When In2Ga3NAs4 [R3m, no. 160] is calculated with PET-OMAD-S (machine-learned potential), the C11 is 39.05 GPa, the C12 is 101.7 GPa, the C13 is 38.22 GPa, the C33 is 140.2 GPa and the C44 is 22.90 GPa.

When 3R-CuAlO2 is calculated with SevenNet-l3i5 (machine-learned potential) (remark: doubtful: the cell is unstable against strain in DFT), the C11 is 351.1 GPa, the C12 is 121.1 GPa, the C13 is 83.12 GPa, the C33 is 231.1 GPa and the C44 is -70.79 GPa.

When AgCu2In [F-43m, no. 216] is calculated with MACE-MPA-0 (machine-learned potential), the C11 is 96.45 GPa, the C12 is 104.2 GPa and the C44 is 35.78 GPa.

In experiments on Ni (Fm-3m), the C11 is 246.5 GPa (fcc), the C12 is 154.9 GPa (single crystal, 300 K) and the C44 is 125 GPa (single crystal, 300 K). We ran GGA-PBE on Ni [Fm-3m, no. 225] and found that its C11 is 272.7 GPa, its C12 is 153.7 GPa and its C44 is 128.1 GPa.

We ran MACE-MPA-0 (machine-learned potential) on Ba2PdWO6 [Fm-3m, no. 225] and found that its C11 is 96.45 GPa, its C12 is 134.3 GPa and its C44 is 43.78 GPa.

We ran GGA-PBEsol on SiTa [P63/mmc, no. 194] (remark: doubtful: the cell is unstable against strain in DFT) and found that its C11 is 145.2 GPa, its C12 is 230.6 GPa, its C13 is 182.8 GPa, its C33 is 338.2 GPa and its C44 is 140.5 GPa.

We ran GGA-PBEsol on Ta4Al3Ru [Im-3m] (remark: doubtful: the cell is unstable against strain in DFT) and found that its C11 is 124.6 GPa, its C12 is 219.0 GPa and its C44 is 48.23 GPa.

We ran PET-MAD-S 1.6 (machine-learned potential) on Si5C3Ge2 [P3m1, no. 156] and found that its C11 is 221.1 GPa, its C12 is 69.17 GPa, its C13 is 71.61 GPa, its C33 is 230.6 GPa and its C44 is -25.55 GPa.

When W [Fm-3m] is calculated with DFT-LDA (remark: doubtful: the cell is unstable against strain in DFT), the C11 is 94.46 GPa, the C12 is 429.2 GPa and the C44 is -118.0 GPa.

When CdSnSeTe [R3m, no. 160] is calculated with PET-OMat-S (machine-learned potential), the C11 is 55.02 GPa, the C12 is 30.04 GPa, the C13 is 17.69 GPa, the C33 is 38.34 GPa and the C44 is 2.62 GPa.

We ran SevenNet-l3i5 (machine-learned potential) on Li2SbNbS6 [R3, no. 146] and found that its C11 is 55.68 GPa, its C12 is 26.21 GPa, its C13 is 23.47 GPa, its C33 is 52.11 GPa and its C44 is 0.65 GPa.

We ran SevenNet-0 (machine-learned potential) on Ba2CuS3 [P-6, no. 174] and found that its C11 is 29.87 GPa, its C12 is 36.98 GPa, its C13 is 8.47 GPa, its C33 is 37.81 GPa and its C44 is 4.34 GPa.

We ran PET-OMat-S (machine-learned potential) on CsCl-type AuLi and found that its C11 is 29.86 GPa, its C12 is 64.41 GPa and its C44 is 37.38 GPa.

We ran PET-OMat-S (machine-learned potential) on MgPtO2 [R-3m, no. 166] and found that its C11 is 210.9 GPa, its C12 is 165.9 GPa, its C13 is 120.3 GPa, its C33 is 253.4 GPa and its C44 is -153.7 GPa.

We ran GGA-PBEsol on SrLa3As3S [P-6m2, no. 187] (remark: doubtful: the cell is unstable against strain in DFT) and found that its C11 is 53.83 GPa, its C12 is 85.79 GPa, its C13 is 16.94 GPa, its C33 is 103.3 GPa and its C44 is 17.71 GPa.

We ran PET-MAD-S 1.6 (machine-learned potential) on SnO2 [P42/nmc, no. 137] (remark: doubtful: the cell is unstable against strain in DFT) and found that its C11 is 286.1 GPa, its C12 is 278.5 GPa, its C13 is 78.31 GPa, its C33 is 213.0 GPa and its C44 is -39.32 GPa.